Calculated properties

HSE06+D3(BJ) run on ZrTiSe4 (P2/m), -1% uniaxial strain along [010] finished: atomic volume = 21.9 Å^3/atom; vs measured: unstrained ZrTiSe4 (P2/m): volume = 23.13 Å³/atom (diffraction)
RPA@r²SCAN run on AgNaO₂ (Pmmm, no. 47) finished: formation energy from the elements = -0.70 eV/atom